We ran HSE06 hybrid DFT on CaCu3Mg3(0001) surface [P6_3/m] (8.4 Å thick film) (remark: doubtful: it includes the strain energy of another functional's geometry) and found that its E_surf is 0.80 J/m2.
We ran r2SCAN meta-GGA on an Al_Ge center in GeLi2MgS4 [I-4] (1 out of 5) and found that its cell parameter a is 5.629 Å, its cell parameter along the c axis is 10.58 Å, its mean distance between the dopant and its 4 nearest neighbours is 2.247 Å and its relative variation of the volume per atom is 0.238 %.
When As substituting for Bi in Y4Sb3Bi [Pm-3m] (1 in 4) is calculated with DFT-LDA, the calculated occupied-unoccupied gap is 0.000 eV.
We ran PBEsol+DMFT on CoCu2 [P-6m2] and found that its largest screened d-shell local moment in the paramagnetic phase is 1.021 μ_B, its highest instantaneous on-site magnetic moment of the d electrons is 1.659 μ_B and its quasi-particle mass in units of the bare band mass is 2.851.
We ran TM on a Ta_Zr center (next to 3 S and 3 Se) in a sheet of S3Se3TiZr2 (1 out of 6) (remark: doubtful: it includes the strain energy of another functional's geometry) and found that its substitutional energy is 1.71 eV.
We ran vdW-DF2 on MoTa3W [C2/m] (remark: doubtful: it includes the strain energy of another functional's geometry) and found that its ΔEf is -0.06 eV per atom.
We ran vdW-DF-cx on MoPd3(11-20) surface [R-3m] (6.9 Å thick film) and found that its density of states within about 0.2 eV of the Fermi energy is 1.136 states/eV per atom.
We ran r2SCAN meta-GGA on the (110) surface of Co2PdAl3 [P4/mmm] (5.9 Å film) and found that its E_surf is 1.97 J/m2.
We ran DFT-LDA on MgMnPtRh(110) surface [F-43m] (8.6 Å thick film) and found that its density of states within about 0.2 eV of the Fermi energy is 0.789 states/eV per atom, its spin polarisation of the electronic states near the Fermi level is 37.41 % and its highest spin magnetic moment among all atomic sites is 3.588 μ_B.
When AlSc4Zn3 [R-3m] is calculated with PET-OMAD-S (machine-learned potential), the cell volume per atom is 18.2 Å³ per atom.
We ran r2SCAN meta-GGA on a Fe_Ir center in CrIr3 [Pm-3m] (1 out of 24) and found that its density of states within about 0.4 eV of the Fermi energy is 0.727 states/eV per atom, its spin polarisation of the electronic states near the Fermi level is 30.77 %, its M_tot per cell is 15.35 μ_B and its highest spin magnetic moment among all atomic sites is 3.139 μ_B.
When a V_S⁰ center (site 1 of 5) in MgS5TeZn5 [P3m1] (pure-element reservoirs, 48-atom supercell) is calculated with DFT-LDA (remark: doubtful: it includes the strain energy of another functional's geometry), the formation enthalpy is 4.59 eV.
When Pt2Cu3 [P42/m] is calculated with HISS, the calculated energy gap is 0.00 eV.
When GeO8SiZr2 [I-4m2] is calculated with SCAN+rVV10, the ΔH_mix relative to ZrSiO4 (I41/amd) and ZrGeO4 (I41/amd) is 6.865 meV/atom.
When a Fe_Ru center in RuTa3 [P4/mmm] (1 out of 8) is calculated with MACE-MPA-0 (machine-learned potential), the substitutional energy is 0.91 eV.
We ran MACE-MPA-0 (machine-learned potential) on LuO3Y(0001) surface [R-3] (9.9 Å thick film) and found that its E_surf is 1.42 J/m2.
When BiCsLiTl [R3m] is calculated with HSE06 hybrid DFT, the calculated Eg^dir is 1.070 eV and the direction-averaged hole mass mh (harmonic mean) is 0.351 m0.
When a neutral Zn vacancy (site 2 of 3) in LaHf2Zn9 [R-3m] (36-atom cell, from the pure elements) is calculated with DFT (PBEsol), the formation enthalpy is 0.85 eV.
We ran HISS on a Sn_Al center (site 2 of 3) in AgAl4Au3La2 [C222] (1 out of 12) and found that its density of states within about 0.4 eV of the Fermi energy is 0.398 states/eV per atom.
We ran DFT-LDA on Ge2LaNi(001) surface [Pnma] (10.5 Å thick film) and found that its density of states within about 0.2 eV of the Fermi energy is 0.605 states/eV per atom.
When SbSiTe3 [R-3] is calculated with vdW-DF2, the direction-averaged hole mass mh (harmonic mean) is 0.627 m0.
When CuPt2Ti(110) surface [P4/mmm] (4.6 Å thick film) is calculated with HSE06 hybrid DFT (remark: doubtful: it includes the strain energy of another functional's geometry), the E_surf is 1.54 J/m2.
We ran DFT (PBEsol) on a (111) slab of Al2BIr6 (approximately 9 Å thick, indexed in the ordered unit cell, with Ga on the outermost Al sites) and found that its calculated energy gap is 0.00 eV.
When a V_Hg⁰ center in CdHgSeTe [R3m] (28 atoms per supercell) is calculated with HSE06 hybrid DFT, the calculated width of the largest electronic gap close to EF is 0.712 eV and the calculated occupied-unoccupied gap is 0.000 eV.
We ran r2SCAN meta-GGA on AlGaLaPd(11-20) surface [R3m] (6.4 Å thick film) and found that its vacuum work function is 3.84 eV.
When a Sn_Cu center (site 1 of 2) in enargite-type Cu3PS4 (1 out of 12) is calculated with HSE06 hybrid DFT (remark: doubtful: it includes the strain energy of another functional's geometry), the substitutional energy is 2.63 eV.
We ran PET-OMat-S (machine-learned potential) on In substituting for Ti in TiPtS4 [P-3m1] (1 in 4) (remark: doubtful: it includes the strain energy of another functional's geometry) and found that its substitutional energy is 3.40 eV.
We ran r2SCAN meta-GGA on the (110) surface of AgCuAl3 [I4mm] (11.9 Å film) and found that its ⟨dNN⟩ is 2.620 Å, its film thickness t from the outermost nuclear positions is 10.40 Å and its shortest interatomic distance d_min is 2.467 Å.
We ran DFT (PBEsol) on a Sr_Ba center in AsBaSb [P2_1/m] (1 out of 8) and found that its density of states within about 0.4 eV of the Fermi energy is 0.320 states/eV per atom.
When the (001) surface of Pt5Ni4 [C2/m] (15.1 Å film) is calculated with r2SCAN meta-GGA, the E_surf is 2.11 J/m2.
When F4KSm(001) surface [Pnma] (7.7 Å thick film) is calculated with DFT (PBEsol), the vacuum work function is 4.48 eV.
When B3Ca4LaO10 [Cm] is calculated with HSE06 hybrid DFT, the cell parameter a is 8.156 Å, the unit cell dimension b is 16.08 Å and the cell parameter along the c axis is 3.633 Å. As measured, it has a = 8.168, b = 16.081, c = 3.63 Å (X-ray diffraction, on the paper's own axes).